Calculated properties

HSE06 hybrid DFT gives Mg6GeO8 (space group Fm-3m, No. 225) (at a pressure of 6 GPa) a calculated direct gap Eg,dir of 6.475 eV.

MACE-MPA-0 (machine-learned potential) predicts that Sc4Nb3Se (space group Cmmm, No. 65) has an E_f of 0.2 eV/atom.

MACE-MPA-0 (machine-learned potential) gives Ni2Al (space group Cmc2_1, No. 36) (at a pressure of 10 GPa) a softest optical mode frequency at q = 0 (negative if unstable) of 83.30 1/cm.

PET-MAD-S 1.6+D3(BJ) (machine-learned potential) predicts that CsNaMg2P2 (space group P4mm, No. 99) has a Hill shear modulus of 16.47 GPa, a Hill-averaged Young's modulus of 40.91 GPa, an elastic modulus C11 of 73.26 GPa, an elastic modulus C12 of 3.27 GPa, an elastic modulus C13 of 14.44 GPa and an elastic modulus C33 of 35.00 GPa.

PET-OMat-S+D3(BJ) (machine-learned potential) predicts that stannite Cu2ZnSiTe4 (space group I-42m) (+2.4% biaxial strain in the (100) plane, other dimensions held) has a strain energy Es of 10.98 meV/atom and a mean biaxial stress (tension positive) of 2.672 GPa.

DFT-LDA predicts that Ba2SbH (space group P4/nmm, No. 129) has an average volume per atom of 30 A^3/atom.

HSE06 hybrid DFT gives LaPt5 (space group P6/mmm, No. 191) a N(E) within ~0.2 eV of EF of 0.505 states/eV per atom.

PET-OMAD-S (machine-learned potential) predicts that Ti6As (space group P-31m) has an elastic modulus C44 of 46.65 GPa, a ν_VRH of 0.359, a longitudinal sound velocity vl (polycrystalline) of 5.460 km/s, a transverse acoustic velocity vT in polycrystalline form of 2.559 km/s and a Debye temperature ΘD from the average sound velocity of 327.8 K.

HSE06 hybrid DFT predicts that Na2TiTeO6 (space group R3, No. 146) (biaxial ε∥ = -0.8%, (0001) plane) has a calculated Eg of 4.6 eV.

r2SCAN meta-GGA predicts that La2NSeF (space group C2/m, No. 12) (remark: doubtful) has a hole effective mass (harmonic mean over directions) of 1.657 m0.

M11 predicts that NaBC (space group P63/mmc) has a calculated direct gap Eg,dir of 5.710 eV.

r2SCAN meta-GGA gives Cd5Se4Te (space group R-3m) an average volume per atom of 24 A^3/atom.

DFT (PBEsol) predicts that NiWO4 (space group P2/c) (remark: not the ground state; without LO-TO splitting) has a maximum zone-center phonon frequency (no LO-TO splitting) of 829 1/cm. Experiment gives it a highest zone-centre phonon of 890 cm⁻¹ (wolframite, monoclinic P2/c, powder, Raman spectroscopy).

PET-OMat-S (machine-learned potential) predicts that BaCu3O4 (space group Cmmm, No. 65) (under biaxial strain of +3% in the (010) plane, other dimensions fixed) (remark: without LO-TO splitting) has a maximum zone-center phonon frequency (no LO-TO splitting) of 486 1/cm.

HSE06 hybrid DFT gives Ti3Ta2NbCu3Ru3 (space group Cmm2, No. 35) a calculated Eg of 0.0 eV.

r2SCAN meta-GGA gives RbF2 (space group I4/mmm, No. 139) (ε_[100] = +3%, uniaxial) a lattice parameter c of 7.375 Å, a mass per unit volume of 3.616 g/cm³, a nearest-neighbor distance averaged over all atoms of 2.212 Å, a smallest first-neighbour distance of rubidium of 2.704 Å, a maximum first-shell bond length around rubidium of 2.943 Å and an average lateral strain of -0.911 %.